Calculated properties

Calculations on indium(I) iodide in Pm-3m with TPSS yield a volume of 36.3 Å³/atom. As measured, InI (Cmcm) has a volume of 37.35 Å³/atom (diffraction).

With DFT-PBE, we obtain for Sn2SSe in R-3m (lattice fixed to that of Pb2SSe) an elastic constant C44 of 32.45 GPa, a Poisson's ratio (Hill average) of 0.212, a longitudinal speed of sound in a polycrystal of 3.756 km/s, a transverse speed of sound in a polycrystal of 2.272 km/s and an elastic Debye temperature of 244.2 K.

With DFT (LDA), we obtain for CdZnSSe in P3m1 (uniaxial strain ∥ [0001]: +2.4%) (remark: without LO-TO splitting) a highest zone-center phonon frequency of 274 cm-1.

Calculations on Mg3SnSe2Te2 in Pmmm (uniaxial strain ∥ [001]: +0.75%) with PET-OMAD-S (machine-learned potential) yield an energy relative to the unstrained cell of 0.324 meV/atom and a uniaxial stress, positive in tension of 0.610 GPa.

With PBE+D3(BJ), we obtain for BC2P in P2221 (uniaxial strain ∥ [100]: -3.6%) a computed band gap of 0.71 eV.

Calculations on a two-dimensional structure of HfSn2S5Se (ε_biax = -0.75% in plane) with DFT-r2SCAN (remark: doubtful) yield an electron affinity of 5.53 eV.

Calculations on zirconium carbide in R-3m with SCAN (remark: doubtful: it includes the strain energy of another functional's geometry) yield a formation energy of 0.08 eV/atom. In the lab, ZrC (B1, Fm-3m) shows a formation enthalpy of -196.6 kJ/mol (298 K).

With DFT-HSE06, we obtain for Ga6P3As2Sb in P1 a computed band gap of 1.28 eV.

Calculations on WMoSe4 in P-6m2 with PBE+D3(BJ) yield a static dielectric constant of 14.0.

With rev-vdW-DF2, we obtain for GaCBr in P-3m1 a volume of 17.2 Å³/atom.

With DFT-r2SCAN, we obtain for a two-dimensional structure of WSSe (ε_biax = -1% in plane) (remark: doubtful) an electron affinity of 4.00 eV.

Calculations on the thallium tin sulfide Tl4SnS4 in P-43m with DFT-PBEsol (remark: without LO-TO splitting) yield a highest zone-center phonon frequency of 322 cm-1.